Within SCAN, Pd3 Se4 (space group C2/m, #12) is found to have a density of states within about 0.4 eV of the Fermi level of 0.476 states/eV per atom.
An In atom occupying a Ge lattice site (InGe) in Ge1 La1 Mn1 (space group P4/nmm, #129) (on 1 of 8 sublattice sites) was studied in GGA-PBEsol, where its density of states within about 0.4 eV of the Fermi level equals 0.979 states/eV per atom, its spin polarisation near the Fermi level equals -38.20 %, its net spin moment of the cell equals 14.63 μB and its largest spin moment on one atom equals 2.132 μB.
A neutral Ag monovacancy (VAg) (site 1 of 2) in Ag3 Cu1 Pd12 (space group P4/mmm, #123) (32-atom supercell) was studied in N12, where its density of states within about 0.4 eV of the Fermi level equals 1.016 states/eV per atom.
Cr1 Ni1 Pd1 Pt1 (space group F222, #22) was studied in r²SCAN (remark: doubtful), where its density of states within about 0.4 eV of the Fermi level equals 0.917 states/eV per atom and its largest spin moment on one atom equals 3.111 μB.
Within GGA-PBEsol, TaMo2C2 (space group C2/m) is found to have a density of states within about 0.4 eV of the Fermi level of 0.488 states/eV per atom, a shear modulus (Hill average) of 132.4 GPa, a Young's modulus (Hill average) of 347.0 GPa, a Poisson's ratio (Hill average) of 0.311, a longitudinal speed of sound in a polycrystal of 6.554 km/s and a transverse speed of sound in a polycrystal of 3.435 km/s.
Ir6 Nb1 W1 (space group P$\bar{6}$m2, #187) was studied in r²SCAN, where its density of states within about 0.4 eV of the Fermi level equals 0.446 states/eV per atom.
Within AM05, HfTi2C2N (space group I4mm) is found to have a density of states within about 0.4 eV of the Fermi level of 0.266 states/eV per atom.
An As atom occupying a Si lattice site (AsSi) (4-fold site) in Cu4 La2 Si3 Zn1 (space group C222, #21) (on 1 of 9 sublattice sites) was studied in HSE, where its density of states within about 0.4 eV of the Fermi level equals 0.327 states/eV per atom.
Neutral antisite Al on the Fe sublattice (AlFe) (site 2 of 2) in Al1 Fe6 Ge1 (space group P$\bar{6}$m2, #187) (24-atom supercell) was studied in OFR2, where its density of states within about 0.4 eV of the Fermi level equals 0.674 states/eV per atom, its spin polarisation near the Fermi level equals -28.81 %, its net spin moment of the cell equals 37.49 μB and its largest spin moment on one atom equals 2.348 μB.
As2 Ta1 W1 (space group Amm2, #38) was studied in vdW-DF-C09, where its density of states within about 0.4 eV of the Fermi level equals 0.569 states/eV per atom.
Within r²SCAN, BaNiSnGe2 (space group Fmm2) is found to have a density of states within about 0.4 eV of the Fermi level of 0.400 states/eV per atom.
Within LDA, neutral antisite Nb on the Ta sublattice (NbTa) in ordered Ta$_{0.125}$Nb$_{0.875}$ (space group I4/mmm, #139) (32-atom supercell) is found to have a density of states within about 0.4 eV of the Fermi level of 1.428 states/eV per atom.
HfPt4Se9Te (space group P3m1) was studied in BEEF-vdW, where its density of states within about 0.4 eV of the Fermi level equals 0.253 states/eV per atom.
Within GGA-PBEsol, a neutral Ag monovacancy (VAg) (next to 10 Ag and 2 Pd) in Ag8 Pd1 (space group I4/mmm, #139) (27-atom supercell) is found to have a density of states within about 0.4 eV of the Fermi level of 0.271 states/eV per atom.
An O atom occupying a N lattice site (O$_\text{N}$) (site 4 of 8) in N4 Ti1 V2 Zr1 (space group R3m, #160) (O doping level: 12.5%) was studied in HSEsol, where its density of states within about 0.4 eV of the Fermi level equals 0.394 states/eV per atom.
Within LDA, Se1 Te7 Ti1 Zr3 (space group P3m1, #156) is found to have a density of states within about 0.4 eV of the Fermi level of 0.438 states/eV per atom.
Ga5 Rh1 Zr3 (space group P31m, #157) was studied in optPBE-vdW, where its density of states within about 0.4 eV of the Fermi level equals 0.425 states/eV per atom.
A neutral Pt vacancy in Ta4Pt (space group I4/m) (25-atom cell) was studied in BEEF-vdW, where its density of states within about 0.4 eV of the Fermi level equals 0.838 states/eV per atom.
Within LDA, uranium diantimonide (USb$_{2}$) (space group P4/nmm, #129) is found to have a density of states within about 0.4 eV of the Fermi level of 2.207 states/eV per atom and a largest spin moment on one atom of 1.664 μB. Experiment gives it an ordered moment of 1.9 μB (single crystal, for U, elastic neutron scattering).
Au1 Ir1 Rh1 Zn3 Zr3 (space group P3, #143) was studied in MGGAC, where its density of states within about 0.4 eV of the Fermi level equals 0.594 states/eV per atom.
C1 Co3 Cu1 La1 (space group P6/mmm, #191) was studied in GGA-PBEsol, where its density of states within about 0.4 eV of the Fermi level equals 0.885 states/eV per atom.
Ti2Ge (space group P-62m) was studied in OFR2, where its density of states within about 0.4 eV of the Fermi level equals 0.683 states/eV per atom.
A Ti atom occupying a Ta lattice site (Ti$_\text{Ta}$) in Rh1 Ta2 V1 (space group P4$_{2}$/mmc, #131) (on 1 of 16 sublattice sites) was studied in GGA-PBEsol, where its density of states within about 0.4 eV of the Fermi level equals 0.852 states/eV per atom.
Within HSE, a Ni atom occupying an Au lattice site (NiAu) in Au2 Ca1 Mg2 (space group P2/m, #10) (on 1 of 12 sublattice sites) is found to have a density of states within about 0.4 eV of the Fermi level of 0.388 states/eV per atom.
CuAl2-type Ta$_{2}$Ni (space group I4/mcm, #140) was studied in HISS, where its density of states within about 0.4 eV of the Fermi level equals 0.637 states/eV per atom.
Au1 Ti4 Zn1 (space group P4/mmm, #123) was studied in HSE, where its density of states within about 0.4 eV of the Fermi level equals 0.472 states/eV per atom.
A neutral Ru vacancy in NbMo2RuN4 (space group P3m1) (32-atom cell) was studied in r²SCAN, where its density of states within about 0.4 eV of the Fermi level equals 0.382 states/eV per atom.
Within HSE, a neutral Nb monovacancy (v$_\text{Nb}$) in B1 Nb1 V1 (space group I4/mmm, #139) (30-atom supercell) is found to have a density of states within about 0.4 eV of the Fermi level of 0.371 states/eV per atom.
A Mn atom occupying a Ta lattice site (MnTa) in Co2 Ta1 (space group Fd$\bar{3}$m, #227) (Mn doping level: 12.5%) was studied in GGA-PBEsol, where its density of states within about 0.4 eV of the Fermi level equals 1.397 states/eV per atom, its spin polarisation near the Fermi level equals -15.07 %, its net spin moment of the cell equals 9.706 μB and its largest spin moment on one atom equals 2.960 μB.
An In atom occupying a Sn lattice site (InSn) in Al3 La3 Rh1 Sn2 (space group P31m, #157) (on 1 of 6 sublattice sites) was studied in SOGGA, where its density of states within about 0.4 eV of the Fermi level equals 0.519 states/eV per atom.
Within HSE, an In atom occupying a Pd lattice site (InPd) (site 2 of 3) in Ca1 Pd4 Sb3 Sr2 (space group C222, #21) (on 1 of 12 sublattice sites) is found to have a density of states within about 0.4 eV of the Fermi level of 0.319 states/eV per atom.
Within HSE, Cu1 Fe2 Hf1 Zr1 (space group Cc, #9) is found to have a density of states within about 0.4 eV of the Fermi level of 0.507 states/eV per atom.